Calculated properties

According to PBEsol, Mn3InN (Pm-3m) has an enthalpy of formation of -0.3 eV/atom.
According to PBEsol, Co₄Fe₃Ni (Amm2, no. 38) has an enthalpy of formation of 0.1 eV/atom.
According to PW91, PtSi (P2₁3, no. 198) has an enthalpy of formation of -0.4 eV/atom. Experimentally, PtSi (Pnma) has a formation enthalpy of -120 kJ/mol (298.15 K).
At the MACE-MPA-0 (machine-learned potential) level, Ge₅N₈Sn (R-3m, no. 166) shows an enthalpy of formation of 0.1 eV/atom.
At the PET-OMAD-S (machine-learned potential) level, HfMoN₂ (P-3m1, no. 164) shows an enthalpy of formation of -1.0 eV/atom.
At the MS2 level, Li2TiWO6 (R3) (remark: doubtful: it includes the strain energy of another functional's geometry) shows an enthalpy of formation of -2.5 eV/atom.
According to PBE, CHfNTa (R3m, no. 160) has an enthalpy of formation of -1.1 eV/atom.
At the MACE-MPA-0 (machine-learned potential) level, ZrTa2N3 (C2/m) shows an enthalpy of formation of -1.2 eV/atom.
According to LDA, TiWRu3Ni3 (Pmm2) (remark: doubtful: it includes the strain energy of another functional's geometry) has an enthalpy of formation of -0.2 eV/atom.
At the PBE level, InPPt₅ (P4/mmm, no. 123) shows an enthalpy of formation of -0.4 eV/atom.
At the PBEsol level, GeNb₂O₆ (P-3m1, no. 164) shows an enthalpy of formation of -2.2 eV/atom.
According to WC, Ni₂SSe (R-3m, no. 166) has an enthalpy of formation of -0.3 eV/atom.
According to r2SCAN, O₆Pb₂TiZr (Pmm2, no. 25) (remark: doubtful: it includes the strain energy of another functional's geometry) has an enthalpy of formation of -2.7 eV/atom.
At the PBE level, Al₆VY (Cmcm, no. 63) (ordered Amm2 structure with 100% unlike-atom pairs) (remark: doubtful: it includes the strain energy of another functional's geometry) shows an enthalpy of formation of -0.2 eV/atom.
At the revTPSS level, Bi₃Ga₂SbTl₂ (Pm, no. 6) (remark: doubtful: it includes the strain energy of another functional's geometry) shows an enthalpy of formation of 0.1 eV/atom.
At the r²SCAN+rVV10 level, C₄GeSnTa₄ (P3m1, no. 156) (remark: doubtful: it includes the strain energy of another functional's geometry) shows an enthalpy of formation of 0.1 eV/atom.
According to optB88-vdW, CdCu₂HgS₄ (P3m1, no. 156) has an enthalpy of formation of -0.4 eV/atom.
According to PBEsol, MoO₂SSr (P4/mmm, no. 123) has an enthalpy of formation of -1.9 eV/atom.
According to SCAN, CsLiMoS4 (F-43m) (remark: doubtful: it includes the strain energy of another functional's geometry) has an enthalpy of formation of -0.9 eV/atom.
At the rev-vdW-DF2 level, Pb₂SSe (R-3m, no. 166) (remark: doubtful: it includes the strain energy of another functional's geometry) shows an enthalpy of formation of -0.6 eV/atom.
At the PBE level, Cd₂GeN₄Si (P2₁, no. 4) (remark: doubtful: it includes the strain energy of another functional's geometry) shows an enthalpy of formation of -0.2 eV/atom.
According to SevenNet-0 (machine-learned potential), a sheet of Nb3S4Se2 has an enthalpy of formation of -1.0 eV/atom.
At the PBEsol level, Si₂TiZr (Pmc2₁, no. 26) shows an enthalpy of formation of -0.9 eV/atom.
At the PBE level, Fe4Pt (R-3m) shows an enthalpy of formation of -0.1 eV/atom.
At the r2SCAN level, Ge₇Sn₅ (C2, no. 5) shows an enthalpy of formation of 0.2 eV/atom.
At the PBEsol level, Mg₅Se₄Te (I-4m2, no. 119) shows an enthalpy of formation of -1.1 eV/atom.
At the LDA level, GeSe₄Sn (P-3m1, no. 164) shows an enthalpy of formation of -0.2 eV/atom.
At the LDA level, AgNb₂Ni₃ (R-3m, no. 166) (remark: doubtful) shows an enthalpy of formation of 0.1 eV/atom.
At the PBE level, BaCoSi (P2₁/c, no. 14) shows an enthalpy of formation of -0.1 eV/atom.
According to PBE+D3(BJ), AlAs₆B₅ (Amm2, no. 38) has an enthalpy of formation of 0.5 eV/atom.
At the PBE level, Lu₈MnZn₃ (P6₃mc, no. 186) shows an enthalpy of formation of -0.1 eV/atom.
According to SevenNet-l3i5 (machine-learned potential), GeHf₂O₈Zr (Pm, no. 6) has an enthalpy of formation of -2.9 eV/atom.